DFT results

formula; space group; case; functional; remark; result; measured
ordered Si0.5Ge0.5; Pmma; (001) face, 16.5-Å-thick slab passivated with hydrogen; MS2; -; electron affinity 3.72 eV; -
CuBaP; P6_3/mmc; (11-20) face, slab thickness = 8.2 Å; DFT (LDA); -; ionization potential 3.09 eV; -
ordered PbS0.5Se0.5; R3m; (11-20) face, slab thickness = 6.3 Å; HSE06@PBE; -; calculated smallest direct gap 1.317 eV; bulk PbS0.5Se0.5 (alloy, Fm-3m): band gap = 0.33 eV (300 K)
B2 CoFe; Pm-3m; (110) surface, 8.0 Å film; DFT-PBE; -; work function 4.85 eV; -
ordered Hf0.25Zr0.75O2; P-42m; neutral zirconium vacancy (site 1 of 2), 24 atoms per supercell; DFT-PBEsol; -; "mean outward shift of the defect site's first shell of neighbours 0.056 Å; largest shift of a host atom 0.290 Å"; -
α-Bi2Se3; -; -; LDA (VWN); doubtful: the gap is so narrow that the bands may be crossed or inverted; calculated smallest direct gap 0.045 eV; band gap = 0.27 eV (tetradymite, 298 K)
B8As4Bi3Sb; I-4m2; -; PET-OMat-S (machine-learned potential); -; energy of formation 0.46 eV per atom; -
Fe4CoMnO8; F-43m; -; DFT-r2SCAN; -; "density of states within about 0.4 eV of the Fermi level 0.978 states/eV per atom; spin polarisation near the Fermi level 10.78 %; largest spin moment on one atom 4.170 μB"; -
CoNi2Si6; P-3m1; -; DFT-PBEsol; -; "lattice constant a 3.783 Å; lattice constant c 9.244 Å; density 4.998 g/cm³; mean distance to the nearest neighbour 2.292 Å; shortest distance between two atoms 2.264 Å"; -
WMo3N4; P-6m2; -; DFT-PBEsol; -; lowest optical phonon at the zone centre (negative if imaginary) 112.9 cm⁻¹; -
ordered Zr0.5Ti0.5N; Pmmn; (001) face, slab thickness = 12.4 Å; r2SCAN+rVV10; -; work function 3.10 eV; -
Cs2SnI6; Fm-3m; (111) surface, 6.7 Å film; DFT-r2SCAN; -; electron affinity 5.05 eV; -